Computed values

Q: What does r2SCAN meta-GGA give for Hf2ZrNbN4 (I-4m2)?
A: The formation energy is -1.71 eV atom⁻¹.

Q: What does DFT (PBE) give for VF2 (Fm-3m)?
A: The formation energy is -2.20 eV atom⁻¹.

Q: What does WC give for MoPt2 (Immm) (remark: doubtful: it includes the strain energy of another functional's geometry)?
A: The formation energy is -0.39 eV atom⁻¹.

Task: estimate the AM05 result for half-Heusler ZrCoSb.
Answer: formation energy -0.79 eV atom⁻¹

Task: estimate the DFT (PBEsol) result for ScAlN2 (P4/nmm).
Answer: formation energy -1.65 eV atom⁻¹

Task: estimate the DFT-LDA result for cubic Ga$_3$BAs$_4$ (P-43m, no. 215).
Answer: formation energy -0.13 eV atom⁻¹

Q: What does DFT (PBEsol) give for tetragonal PbZnSe$_2$ (lead zinc selenide) (P-4m2, no. 115)?
A: The formation energy is -0.39 eV atom⁻¹.

Task: estimate the DFT (PBEsol) result for cubic HfAu$_2$In intermetallic (Fm-3m, no. 225).
Answer: formation energy -0.44 eV atom⁻¹

Task: estimate the MS2 result for Al4As3Sb (I-42m) (remark: doubtful: it includes the strain energy of another functional's geometry).
Answer: formation energy -0.49 eV atom⁻¹

As measured, CaGa2 (P63/mmc) has a formation enthalpy of -116 kJ/mol (give or take 0.05, at 298 K, by liquid-gallium solution calorimetry).
Q: What does DFT-LDA give for rhombohedral CaGa$_2$ intermetallic (R-3m, no. 166)?
A: The formation energy is -0.24 eV atom⁻¹.

Q: What does BLYP give for trigonal LuCuS$_2$ (lutetium copper sulfide) (P3m1, no. 156)?
A: The formation energy is -1.49 eV atom⁻¹.

Q: What does DFT-LDA give for tetragonal Mo$_3$Ag intermetallic (P4/mmm, no. 123)?
A: The formation energy is 0.38 eV atom⁻¹.

Q: What does DFT (PBEsol) give for tetragonal NbAl$_2$Ir intermetallic (P4/mmm, no. 123)?
A: The formation energy is -0.50 eV atom⁻¹.

Task: estimate the DFT (PBEsol) result for orthorhombic Sn$_3$WO$_8$ (tin tungsten oxide) (Immm, no. 71).
Answer: formation energy -1.77 eV atom⁻¹

Q: What does DFT (PBEsol) give for orthorhombic In$_3$P$_2$Sb (Imm2, no. 44)?
A: The formation energy is -0.13 eV atom⁻¹.

Task: estimate the PET-OMAD-S (machine-learned potential) result for cubic Ta$_3$AlC (tantalum aluminum carbide) (Pm-3m, no. 221).
Answer: formation energy -0.29 eV atom⁻¹

Q: What does PET-OMat-S (machine-learned potential) give for hexagonal Nb$_3$VN$_4$ (niobium vanadium nitride) (P-6m2, no. 187)?
A: The formation energy is -1.04 eV atom⁻¹.

Q: What does r2SCAN meta-GGA give for trigonal Ti$_2$VCN$_2$ (P3m1, no. 156)?
A: The formation energy is -1.46 eV atom⁻¹.

Q: What does TPSS give for tetragonal Sc$_2$InN$_3$ (scandium indium nitride) (I4/mmm, no. 139) (remark: doubtful: it includes the strain energy of another functional's geometry)?
A: The formation energy is -1.23 eV atom⁻¹.

Q: What does DFT (PBE) give for CSi5 (I-4m2)?
A: The formation energy is 0.24 eV atom⁻¹.

As measured, ZnSe (F-43m) has a formation enthalpy of -163 kJ/mol.
Task: estimate the rSCAN result for ZnSe (P63/mmc).
Answer: formation energy -0.50 eV atom⁻¹

Q: What does revPBE give for infinite-layer CaCuO$_2$?
A: The formation energy is -1.64 eV atom⁻¹.

Q: What does r2SCAN meta-GGA give for hexagonal TiWRuC (titanium tungsten ruthenium carbide) (P6$_3$mc, no. 186)?
A: The formation energy is -0.39 eV atom⁻¹.

Task: estimate the MACE-MPA-0 (machine-learned potential) result for hexagonal TaNb$_2$N$_3$ (tantalum niobium nitride) (P-62m, no. 189).
Answer: formation energy -1.09 eV atom⁻¹

Q: What does DFT-LDA give for cubic Cs$_3$NaI$_4$ (cesium sodium iodide) (Pm-3m, no. 221)?
A: The formation energy is -1.69 eV atom⁻¹.

Experimentally, SrSi2 (I41/amd) has a formation enthalpy of -120.9 kJ/mol (298 K, Knudsen effusion mass spectrometry and weight loss).
Task: estimate the r2SCAN+D3(BJ)-ATM result for hexagonal SrSi$_2$ (strontium disilicide) (P6/mmm, no. 191).
Answer: formation energy -0.38 eV atom⁻¹

Task: estimate the PET-OMat-S (machine-learned potential) result for AgAl3 (I4/mmm).
Answer: formation energy 0.04 eV atom⁻¹

Q: What does DFT (PBE) give for LaYO3 (P-6m2)?
A: The formation energy is -3.20 eV atom⁻¹.

Task: estimate the r2SCAN meta-GGA result for cubic LiCu$_2$Ge (lithium copper germanide) (Fm-3m, no. 225) (remark: doubtful: it includes the strain energy of another functional's geometry).
Answer: formation energy -0.17 eV atom⁻¹

Task: estimate the PET-OMAD-S (machine-learned potential) result for tetragonal Al$_3$PN$_2$ (I-4m2, no. 119).
Answer: formation energy -0.96 eV atom⁻¹

Task: estimate the r2SCAN+rVV10 result for hexagonal WVN$_2$ (tungsten vanadium nitride) (P-6m2, no. 187) (remark: doubtful: it includes the strain energy of another functional's geometry).
Answer: formation energy -0.94 eV atom⁻¹

Q: What does DFT (PBEsol) give for antiperovskite La$_3$AlN?
A: The formation energy is -0.81 eV atom⁻¹.